First-principles data

Mg2HgO3 in P2/m by r2SCAN-L -> electronic density of states near the Fermi level (within about 0.4 eV) 0.127 states/eV per atom
hexagonal BaSe3Ti, -1% strain applied along the [0001] axis by r²SCAN -> V/N 26 Å³ per atom
LaNiO2 in #166 by GGA-PBEsol -> crystallographic density D_x 5.447 g/cm3, ⟨d_NN⟩ 1.923 Å, lattice parameter along the a axis 3.868 Å, c-axis lattice parameter 16.20 Å, average distance from the La site to its 6 nearest neighbors 2.425 Å
VCrP in P-31m by LDA (remark: doubtful: it includes the strain energy of another functional's geometry) -> formation energy per atom -0.3 eV atom⁻¹
HfNi in #166 by MACE-MPA-0 (machine-learned potential) -> relative energy vs. the P31m polymorph 284.6 meV/atom
InMg2N in #166 by HSE -> lowest Γ-point phonon frequency excluding acoustic modes (imaginary reported as negative) 41.73 cm⁻¹
Rb4AuH3 in Fmmm by SevenNet-0 (machine-learned potential) -> formation energy per atom -0.2 eV atom⁻¹
Ag3Pt2 in #139 by optB88-vdW -> formation energy per atom 0.0 eV atom⁻¹
Cd3Zn3S2Se4 in P3m1 by GGA-PBEsol -> hole eff. mass (directional harmonic avg.) 0.332 m0, VRH shear modulus G 20.45 GPa, modulus of elasticity (Hill average) 55.13 GPa, elastic tensor component C11 87.67 GPa, elastic tensor component C12 47.51 GPa
AsKSn in #186, under biaxial strain of +1% in the (10-10) plane by HSE06@PBE -> theoretical band gap 0.7 eV; vs experiment: unstrained AsKSn (P63mc): band gap = 0.65 eV (powder, diffuse reflectance)
cubic perovskite CdCsF3 in #221 by G0W0+BSE -> binding energy of the first direct exciton 1.115 eV, energy of the lowest optically active exciton 6.357 eV, strong-absorption onset (α = 10 μm⁻¹) 6.151 eV, optical reflectance for 589 nm light 5.300 %, real part of the complex refractive index at 589 nm 1.598
Ca6In2O in Fm-3m by r2SCAN+D3(BJ)-ATM -> formation energy per atom -1.0 eV atom⁻¹